Simulation summary

CuPt-ordered InAlP2 (R3m)
functional: PBE+D3(BJ)
calculated maximum gap around the Fermi energy: 1.386 eV
calculated energy gap between occupied and unoccupied states: 1.386 eV
expt.: In0.5Al0.5P (zincblende random alloy, F-43m): smallest direct gap = 2.6 eV (film, low-temperature optical absorption)

SbAlSe3 (P3m1), antimony-site titanium (TiSb), 14.3% Ti
functional: HSEsol
remark: doubtful
calculated maximum gap around the Fermi energy: 1.377 eV
net spin magnetisation per cell: 1 μ_B
highest spin moment of any atom: 0.856 μ_B

NaLiCl2 (P4/mmm)
functional: HSE06@PBE
calculated maximum gap around the Fermi energy: 6.939 eV
calculated energy gap between occupied and unoccupied states: 6.939 eV

ScAlO3 (R3c), aluminum-site indium (InAl), 1 in 8
functional: PBE
calculated maximum gap around the Fermi energy: 4.699 eV
calculated energy gap between occupied and unoccupied states: 4.699 eV

InAs (P3m1)
functional: HSE06+D3(BJ)
calculated maximum gap around the Fermi energy: 0.605 eV
calculated energy gap between occupied and unoccupied states: 0.605 eV
expt.: InAs (phase not stated): band gap = 0.36 eV (direct, approximate value)

SnSi7C8 (Cm), neutral silicon monovacancy (VSi) (site 5 of 7), 32-atom cell
functional: WC
calculated maximum gap around the Fermi energy: 1.000 eV
calculated energy gap between occupied and unoccupied states: 0.170 eV

W3MoSSe7 (P3m1), neutral Se vacancy (site 2 of 7), 36-atom cell
functional: PBE0@PBE
calculated maximum gap around the Fermi energy: 1.698 eV
calculated energy gap between occupied and unoccupied states: 1.698 eV

zincblende SiC, carbon-site antimony (SbC), 1 in 27
functional: LDA
calculated maximum gap around the Fermi energy: 0.592 eV
calculated energy gap between occupied and unoccupied states: 0.000 eV
expt.: undoped SiC (3C, F-43m): band gap = 2.2 eV (bulk)

Hf3ZrO8 (Pmm2), hafnium-site indium (InHf) (site 1 of 2), 1 in 6
functional: revPBE
calculated maximum gap around the Fermi energy: 4.061 eV
calculated energy gap between occupied and unoccupied states: 0.000 eV

AlNbO4 (Pbcn), neutral native oxygen interstitial (O(i)), 48-atom cell
functional: r2SCAN+D3(BJ)-ATM
calculated maximum gap around the Fermi energy: 3.019 eV
calculated energy gap between occupied and unoccupied states: 3.019 eV

ZrSnO4 (P-3m1)
functional: PBE+D3(BJ)
calculated maximum gap around the Fermi energy: 2.201 eV
calculated energy gap between occupied and unoccupied states: 2.201 eV

MnAl2O4 spinel, neutral manganese monovacancy (VMn), 56-atom cell
functional: PW91+U
remark: doubtful: the moment doesn't fit the electron count, so bands are partly filled on this k-mesh
calculated maximum gap around the Fermi energy: 3.658 eV
calculated energy gap between occupied and unoccupied states: 0.000 eV

Sb3GaSe4Te2, sheet
functional: PBEsol+D3(BJ)
remark: doubtful: the result may have an error that comes from the set-up or the analysis
calculated maximum gap around the Fermi energy: 0.249 eV

CdMg3O4 (P-4m2), magnesium-site aluminum (AlMg) (site 2 of 2), 1 in 12
functional: LDA
calculated maximum gap around the Fermi energy: 1.423 eV
calculated energy gap between occupied and unoccupied states: 0.000 eV

CsBrF4 (C2/m)
functional: rev-vdW-DF2
calculated maximum gap around the Fermi energy: 3.249 eV
calculated energy gap between occupied and unoccupied states: 3.249 eV

MoSeTe (P-6m2)
functional: HSE06
calculated maximum gap around the Fermi energy: 0.764 eV
calculated energy gap between occupied and unoccupied states: 0.764 eV